{"formula": "GaAlPSb", "sg": "P3m1", "xc": "HSE06 hybrid DFT", "calculated bandgap energy [eV]": 0.0}
{"formula": "iron disilicide", "sg": "P6/mmm", "xc": "r2SCAN meta-GGA", "density ρ [g/cm3]": 4.768, "⟨dNN⟩ [Å]": 2.460, "lattice parameter a [Å]": 4.280, "c [Å]": 2.460, "minimum Fe–neighbor distance d_min [Å]": 2.460, "measured": "FeSi2 (Cmce): density = 4.75 g/cm³ (pycnometry)"}
{"formula": "BaNi2Ge", "sg": "P63/mmc", "xc": "SevenNet-l3i5 (machine-learned potential)", "elastic stiffness coefficient c44 [GPa]": 11.84, "νH": 0.348, "longitudinal wave speed cL in a polycrystal [km/s]": 3.970, "transverse sound velocity vt of the polycrystalline aggregate [km/s]": 1.918, "Debye temperature (elastic) [K]": 232.0}
{"formula": "rocksalt lanthanum antimonide", "sg": "Fm-3m", "xc": "r2SCAN meta-GGA", "N(E) within ~0.2 eV of EF [states/eV per atom]": 0.075, "total-energy difference E − E_P4/mmm [meV atom⁻¹]": -331.3}
{"formula": "calcium hydride", "sg": "Fm-3m", "case": "(001)-plane biaxial strain: +1%", "xc": "DFT-LDA", "strain-induced change in total energy [meV atom⁻¹]": 0.711, "mean biaxial stress (tension positive) [GPa]": 1.113}
{"formula": "YInOS2", "sg": "P4/nmm", "xc": "DFT (PBEsol)", "lowest zone-center optical phonon frequency (negative if imaginary) [cm^-1]": 26.89}
{"formula": "LaRhH6", "sg": "R-3m", "xc": "HSE06 hybrid DFT", "formation enthalpy [eV atom⁻¹]": -0.6}
{"formula": "TiAl6", "sg": "C2/m", "xc": "HSE06 hybrid DFT", "volume [Å3/atom]": 16}
{"formula": "MgZnO2", "sg": "Cm", "case": "(001)-plane biaxial strain: +1.6%", "xc": "r2SCAN meta-GGA", "remark": "doubtful", "directionally averaged hole effective mass (harmonic mean) [mₑ]": 1.023}
{"formula": "rutile-type tantalum dioxide", "case": "(110)-plane biaxial strain: -3.6%", "xc": "PET-MAD-S 1.6 (machine-learned potential)", "strain-induced change in total energy [meV atom⁻¹]": 67.74, "mean biaxial stress (tension positive) [GPa]": -29.28}
{"formula": "RbKOsO2F4", "sg": "Cm", "case": "at 16 GPa", "xc": "r2SCAN meta-GGA", "calculated bandgap energy [eV]": 1.7}
{"formula": "Na2CdGeSe3Te", "sg": "Cm", "xc": "MACE-MPA-0 (machine-learned potential)", "G_Hill [GPa]": 7.29, "VRH Young's modulus [GPa]": 19.42, "νH": 0.332, "longitudinal wave speed cL in a polycrystal [km/s]": 2.623, "transverse sound velocity vt of the polycrystalline aggregate [km/s]": 1.315, "Debye temperature (elastic) [K]": 142.4}
{"formula": "cubic ScPb2TaO6", "case": "under an applied pressure of 3 GPa", "xc": "HSE06 hybrid DFT", "calculated smallest direct gap [eV]": 3.667, "directionally averaged hole effective mass (harmonic mean) [mₑ]": 0.453}
{"formula": "Rb2CdPb", "sg": "Cmcm", "case": "using the Cs2CdPb cell parameters", "xc": "r2SCAN meta-GGA", "Debye temperature (elastic) [K]": 91.36}
{"formula": "MgCr3VSe8", "sg": "R3m", "xc": "r2SCAN meta-GGA", "largest atomic spin magnetic moment [μB]": 3.074}
{"formula": "Hf3ZrFe4", "sg": "P4/mmm", "xc": "r2SCAN meta-GGA", "N(E) within ~0.2 eV of EF [states/eV per atom]": 0.247}
{"formula": "Rb4MoS4", "sg": "P-43m", "xc": "r2SCAN meta-GGA", "directionally averaged hole effective mass (harmonic mean) [mₑ]": 2.356, "largest atomic spin magnetic moment [μB]": 1.475}
{"formula": "B1 yttrium monoselenide", "xc": "r2SCAN meta-GGA", "N(E) within ~0.2 eV of EF [states/eV per atom]": 0.492, "average vF [10⁵ m/s]": 8.552, "G_Hill [GPa]": 35.20, "VRH Young's modulus [GPa]": 92.78, "elastic stiffness coefficient c11 [GPa]": 204.9, "elastic stiffness coefficient c12 [GPa]": 24.88}
{"formula": "TiFeNi2", "sg": "I4/mmm", "xc": "PET-OMat-S (machine-learned potential)", "volume [Å3/atom]": 12}
{"formula": "RbCaVI2Cl4", "sg": "C2", "case": "ferromagnetic (110) planes stacked antiferromagnetically", "xc": "WC", "largest atomic spin magnetic moment [μB]": 1.994}
{"formula": "K2GeClBr5", "sg": "I4mm", "xc": "r2SCAN meta-GGA", "volume [Å3/atom]": 30}
{"formula": "cubic perovskite SrVO3", "case": "uniaxial strain ε = +1.5% along [110]", "xc": "DFT (PBEsol)", "density ρ [g/cm3]": 5.534, "⟨dNN⟩ [Å]": 2.066, "shortest O–neighbor distance in the first coordination shell [Å]": 1.900, "longest O–X distance (X = first-shell neighbor) [Å]": 1.919, "average Poisson strain [%]": -0.379}
{"formula": "CrFe5Ni", "sg": "R3m", "xc": "r2SCAN meta-GGA", "remark": "doubtful", "net magnetic moment μ [Bohr magnetons per atom]": 1.8}
{"formula": "Li2CeN2", "sg": "P-3m1", "xc": "DFT (PBEsol)", "formation enthalpy [eV atom⁻¹]": -1.1}
{"formula": "Mn2Ni4PtPd", "sg": "Pmmm", "xc": "r2SCAN meta-GGA", "net magnetic moment μ [Bohr magnetons per atom]": 1.4}
{"formula": "Ta4MoTe10", "sg": "R3m", "xc": "rVV10", "volume [Å3/atom]": 28}
{"formula": "Ti8Co3Ag", "sg": "P4/mmm", "xc": "DFT (PBEsol)", "net magnetic moment μ [Bohr magnetons per atom]": 0.1}
{"formula": "SrPtZnAs2", "sg": "I-4m2", "xc": "MS-B86bl", "calculated bandgap energy [eV]": 0.0}
{"formula": "Sn2SeTe", "case": "2D sheet, +1.2% in-plane biaxial strain", "xc": "HSE06 hybrid DFT", "calculated bandgap energy [eV]": 1.0}
{"formula": "AgSbH6", "sg": "P4/mmm", "case": "P4/mmm order with 33% unlike pairs", "xc": "r2SCAN meta-GGA", "volume [Å3/atom]": 13}
{"formula": "Cu2MnHfS4", "sg": "I-42m", "case": "biaxially strained by +2% in the (010) plane, cell otherwise fixed", "xc": "DFT (PBEsol)", "largest atomic spin magnetic moment [μB]": 4.029, "strain-induced change in total energy [meV atom⁻¹]": 8.157, "mean biaxial stress (tension positive) [GPa]": 3.251}
{"formula": "strontium orthostannate", "sg": "P42/ncm", "xc": "PBEsol0", "calculated smallest direct gap [eV]": 5.250, "median photon energy hν for optical transitions [eV]": 11.36, "measured": "Sr2SnO4 (Cmce): optical gap = 4.6 eV (roughly, at an unstated temperature, by optical absorption)"}